First-principles data

RbMgCrCl6 in P312, with the lattice vectors of RbMgCrBr6
functional: HLE16
largest spin moment on one atom: 3.545 μB

Hf2Co6B in Fm-3m, (001) biaxial strain, ε = +1.5%
functional: DFT (PBEsol)
density of states within about 0.2 eV of the Fermi level: 0.770 states/eV per atom
spin polarisation near the Fermi level: -7.42 %
largest spin moment on one atom: 0.447 μB
magnetocrystalline anisotropy (positive for an easy axis): 0.007 meV/atom
magnetocrystalline anisotropy per volume (positive for an easy axis): 0.093 MJ/m³
orbital moment of the most magnetic element: 0.018 μB

Fe3Al2Si in P-3m1, (0001) biaxial strain, ε = -1%
functional: TASK
density of states within about 0.2 eV of the Fermi level: 0.740 states/eV per atom
spin polarisation near the Fermi level: -66.67 %
largest spin moment on one atom: 0.907 μB

α-Na2UO4, shear strain of +3% between the [010] and [100] directions
functional: r2SCAN+D4
remark: doubtful
electron effective mass: 9.32 m_e

β-LiVPO5
functional: HSE03
largest spin moment on one atom: 1.009 μB

CoIr4Fe3 in I4/mmm
functional: v2-sregTM
remark: doubtful
magnetic moment: 0.96 μB/atom

Mn2C in P63/mmc
functional: DFT (PBEsol)
volume: 8.6 Å³/atom

Si3Ge2Sn in I-4m2
functional: LAK
remark: doubtful: it includes the strain energy of another functional's geometry
formation energy: 0.11 eV/atom

NaHg2GaS4 in I-42m, on the lattice of AgHg2GaS4
functional: vdW-DF3-opt2
computed band gap: 0.79 eV

CuCo5 in Cmmm
functional: r2SCAN meta-GGA
density: 9.062 g/cm³
mean distance to the nearest neighbour: 2.441 Å
lattice constant a: 3.610 Å
lattice constant b: 10.06 Å
lattice constant c: 3.616 Å
mean distance from the Cu site to its 12 nearest neighbours: 2.506 Å

Na2HgSnSSe3 in Cm
functional: PET-OMAD-S (machine-learned potential)
formation energy: -0.60 eV/atom

Sn4SSeTe2 in C2/m
functional: SevenNet-0 (machine-learned potential)
volume: 29.4 Å³/atom

Co2Pd5Ni5 in C2/m
functional: HSE06 hybrid DFT
computed band gap: 0.00 eV

LaNiO3 in R-3c, (0001) biaxial strain, ε = -1.5%
functional: SevenNet-0 (machine-learned potential)
energy relative to the unstrained cell: 3.103 meV/atom
mean in-plane stress, positive in tension: -2.866 GPa

AgTlTe2 in I-42d
functional: r2SCAN meta-GGA
formation energy: -0.17 eV/atom
measured: AgTlTe2 (I-4m2): formation enthalpy = -71.51 kJ/mol (298 K, EMF)

Li2SrGeSe4 in I-42m
functional: DFT-LDA
computed band gap: 1.01 eV

ZrV2CrC4 in R3m
functional: r2SCAN meta-GGA
volume: 9.9 Å³/atom

NaPbCoH6 in Cm
functional: MGGAC
remark: doubtful
electron effective mass: 0.84 m_e

Au9InSn2 in P4/mmm
functional: PET-OMat-S (machine-learned potential)
elastic constant C11: 95.97 GPa
elastic constant C12: 87.33 GPa
elastic constant C13: 83.87 GPa
elastic constant C33: 83.34 GPa
elastic constant C44: -14.76 GPa

NaCl-type CdSe, under uniaxial strain of +1.5% in the [001] direction, other dimensions fixed
functional: r2SCAN meta-GGA
mean distance to the nearest neighbour: 2.846 Å
shortest distance from Cd to its first shell of neighbours: 2.846 Å
longest distance from Cd to its first shell of neighbours: 2.888 Å

MgPb4SSe4 in I4/m
functional: DFT (PBEsol)
hole mass (harmonic mean over directions): 0.183 m_e

Fe3TlCd2 in P4/mmm
functional: HSE06 hybrid DFT
magnetic moment: 1.43 μB/atom

V2IrNi2Si4 in P3m1, +1% uniaxial strain along [0001]
functional: SevenNet-l3i5 (machine-learned potential)
volume: 14.3 Å³/atom

Ti6C in P-31m, with the lattice vectors of Hf6C
functional: DFT-LDA
density of states within about 0.2 eV of the Fermi level: 1.308 states/eV per atom